Computed values

Calculations on tetragonal BiIn₄Au₂ (space group I4mm) with DFT (PBEsol) yield a density of states N(E) averaged over approximately E_F ± 0.2 eV of 0.402 states/eV per atom. Calculations on Ti2Cr2C3 (space group R-3m) (on the lattice of Ti2Mo2C3) with DFT (r2SCAN) (remark: doubtful: the cells may be in different spin or electronic states, so their differences needn't come from the stated change) yield a density of states N(E) averaged over approximately E_F ± 0.2 eV of 0.639 states/eV per atom. With DFT (r2SCAN), we obtain for tetragonal UAsS (space group P4/nmm) a density of states N(E) averaged over approximately E_F ± 0.2 eV of 0.621 states/eV per atom, a spin polarization around the Fermi energy of 73.16 % and a maximum site-projected spin moment of 2.392 μB. Experiment gives UAsS (P4/nmm) an ordered moment of 1.24 μB (for U, 4 K, neutron powder diffraction). Calculations on orthorhombic HgPbSe₂ (space group Amm2) (P = 1 GPa) with hybrid DFT (HSE06) yield a density of states N(E) averaged over approximately E_F ± 0.2 eV of 0.150 states/eV per atom and a mean carrier speed at the Fermi energy of 5.609 10⁵ m/s. With TM, we obtain for cubic AuFe₄Mo (space group F4̄3m) (remark: doubtful) a density of states N(E) averaged over approximately E_F ± 0.2 eV of 0.688 states/eV per atom, a spin polarization around the Fermi energy of 4.57 % and a maximum site-projected spin moment of 1.864 μB. Calculations on tetragonal CuAu₂Sb (space group P4/mmm) with AM05 yield a density of states N(E) averaged over approximately E_F ± 0.2 eV of 0.299 states/eV per atom and a mean carrier speed at the Fermi energy of 8.251 10⁵ m/s. Calculations on tetragonal MoW₄Nb₃ (space group P4/mmm) (-2% axial strain in the [110] direction) with DFT (PBEsol) yield a density of states N(E) averaged over approximately E_F ± 0.2 eV of 0.480 states/eV per atom, an energy difference ΔE with respect to the unstrained lattice of 5.644 meV atom⁻¹ and a uniaxial stress σ (positive in tension) of -5.429 GPa. With DFT (r2SCAN), we obtain for orthorhombic Ir₂V₃Zr₃ (space group Pmm2) a density of states N(E) averaged over approximately E_F ± 0.2 eV of 0.939 states/eV per atom. With DFT (PBEsol), we obtain for hexagonal V₂CSb (space group P6₃/mmc) a density of states N(E) averaged over approximately E_F ± 0.2 eV of 1.015 states/eV per atom. With DFT-LDA, we obtain for rhombohedral Ti₂Se₃ (space group R3̄m) (+2% axial strain in the [112̄0] direction) a density of states N(E) averaged over approximately E_F ± 0.2 eV of 0.869 states/eV per atom. Calculations on hexagonal BiZr₂N (space group P6₃/mmc) (at the lattice parameters of Zr₂InN) with TM yield a density of states N(E) averaged over approximately E_F ± 0.2 eV of 0.524 states/eV per atom. With DFT-LDA, we obtain for monoclinic HgSnSe₂ (space group Cm) a density of states N(E) averaged over approximately E_F ± 0.2 eV of 0.233 states/eV per atom and a mean carrier speed at the Fermi energy of 5.540 10⁵ m/s. Calculations on tetragonal Pd₃RuNb₂Si₄ (space group P4̄m2) (P = 15 GPa) with DFT-LDA yield a density of states N(E) averaged over approximately E_F ± 0.2 eV of 0.504 states/eV per atom. Calculations on tetragonal CuAuMn (space group I4mm) with DFT-LDA yield a density of states N(E) averaged over approximately E_F ± 0.2 eV of 0.335 states/eV per atom, a mean carrier speed at the Fermi energy of 6.709 10⁵ m/s, a spin polarization around the Fermi energy of -4.65 % and a maximum site-projected spin moment of 3.428 μB. Calculations on tetragonal Al₅Co₂Nb (space group I4/mmm) with N12 yield a density of states N(E) averaged over approximately E_F ± 0.2 eV of 0.202 states/eV per atom. Calculations on Pt2Mo-type Ni₂V with HISS yield a density of states N(E) averaged over approximately E_F ± 0.2 eV of 0.547 states/eV per atom and a mean carrier speed at the Fermi energy of 5.492 10⁵ m/s. With optPBE-vdW, we obtain for Rh5Mn (space group P-3m1) a density of states N(E) averaged over approximately E_F ± 0.2 eV of 1.433 states/eV per atom, a spin polarization around the Fermi energy of 3.05 % and a maximum site-projected spin moment of 1.992 μB. With hybrid DFT (HSE06), we obtain for WC-type vanadium monocarbide a density of states N(E) averaged over approximately E_F ± 0.2 eV of 0.195 states/eV per atom, a spin polarization around the Fermi energy of 15.69 %, a G_VRH of 180.1 GPa, an aggregate Young's modulus Y (VRH) of 451.6 GPa, a C11 of 535.8 GPa and a C12 of 161.7 GPa. In the lab, VC (Fm-3m) shows a shear modulus of 163 GPa (polycrystal, 298 K). In the lab, VC (cubic, Fm-3m) shows a Young's modulus of 430 GPa. With DFT (r2SCAN), we obtain for Pd6AuIn2 (space group C2/m) a density of states N(E) averaged over approximately E_F ± 0.2 eV of 0.397 states/eV per atom. Calculations on orthorhombic WGe₂ (tungsten digermanide) (space group Fddd) (at the lattice parameters of TiGe₂) with DFT (PBEsol) yield a density of states N(E) averaged over approximately E_F ± 0.2 eV of 0.416 states/eV per atom. Calculations on tetragonal Li₃SbS₄ (lithium tetrathioantimonate) (space group I4/mmm) (P = 1.5 GPa) with EV93 (remark: doubtful: the average over energy may be far from the value at the Fermi level itself, and can even change the other way) yield a density of states N(E) averaged over approximately E_F ± 0.2 eV of 0.475 states/eV per atom. Calculations on orthorhombic MgGaZn₂ (space group Pmma) (-2% axial strain in the [001] direction) with HSE12s+SOC yield a density of states N(E) averaged over approximately E_F ± 0.2 eV of 0.270 states/eV per atom. Calculations on V2S3 (space group R-3c) with DFT (PBEsol) yield a density of states N(E) averaged over approximately E_F ± 0.2 eV of 0.500 states/eV per atom. With DFT (PBEsol), we obtain for tetragonal Co₂Fe₃ (space group I4/mmm) (remark: doubtful) a density of states N(E) averaged over approximately E_F ± 0.2 eV of 0.865 states/eV per atom.